Ti4WC4N (space group R-3m, #166) by r2SCAN => calculated band gap with spin-orbit coupling 0.00 eV
K4Pa3NpO12 (space group Im-3m, #229) by r2SCAN => calculated band gap with spin-orbit coupling 1.01 eV
Na3Tl4AgCl8 (space group R-3m, #166) by r²SCAN+rVV10 => calculated band gap with spin-orbit coupling 2.36 eV
Ba5Ti4TaO15 (space group Cmmm, #65) by r²SCAN+U => calculated band gap with spin-orbit coupling 0.00 eV
HfNi11P (space group C2/m, #12) by r2SCAN => calculated band gap with spin-orbit coupling 0.00 eV
MgPd4Pt2 (space group C2/m, #12) by r2SCAN => calculated band gap with spin-orbit coupling 0.00 eV
Tl3Cr2PuS6 (space group C2/m) by r2SCAN => calculated band gap with spin-orbit coupling 0.00 eV
Ag2TaBr8 (space group P2/m, #10) by r²SCAN+rVV10 => calculated band gap with spin-orbit coupling 0.00 eV
W2CoPt8 (space group C2/m, #12) by r2SCAN => calculated band gap with spin-orbit coupling 0.00 eV
AsTe (space group I4/mmm, #139) by HSE06 => calculated band gap with spin-orbit coupling 0.00 eV
TlSb (space group C2/m) by HSE06 => calculated band gap with spin-orbit coupling 0.00 eV
ThAsSe (space group P4/nmm) by HSE06 => calculated band gap with spin-orbit coupling 0.00 eV [measured: band gap = 0 eV (metallic, no gap)]
BaZnSn (space group P4/nmm, #129) by HSE06 => calculated band gap with spin-orbit coupling 0.00 eV
MoMnIr2 (space group P4/mmm, #123) by r2SCAN => calculated band gap with spin-orbit coupling 0.00 eV
Co2NiPtAl4 (space group R-3m, #166) by r2SCAN => calculated band gap with spin-orbit coupling 0.00 eV
UPuNiPt (space group F-43m) by r2SCAN => calculated band gap with spin-orbit coupling 0.00 eV
Cu7Ag2Au2 (space group P-1, #2) by r2SCAN => calculated band gap with spin-orbit coupling 0.00 eV
PdBiAs (space group P213, #198) by r2SCAN => calculated band gap with spin-orbit coupling 0.00 eV
Sr5Ir6O18 (space group Im-3) by r2SCAN => calculated band gap with spin-orbit coupling 0.00 eV
Ba6Bi2IBr3 (space group C2/m, #12) by r²SCAN+rVV10 => calculated band gap with spin-orbit coupling 0.00 eV
Sr3Pd6Sn2 (space group Im-3m, #229) by r2SCAN => calculated band gap with spin-orbit coupling 0.00 eV
Y2CuSb4 (space group P-4m2, #115) by r²SCAN+rVV10 => calculated band gap with spin-orbit coupling 0.00 eV
Mo3OsBe8 (space group P3m1) by r2SCAN => calculated band gap with spin-orbit coupling 0.00 eV
Ti5Sn3B (space group P63/mcm, #193) by r2SCAN => calculated band gap with spin-orbit coupling 0.00 eV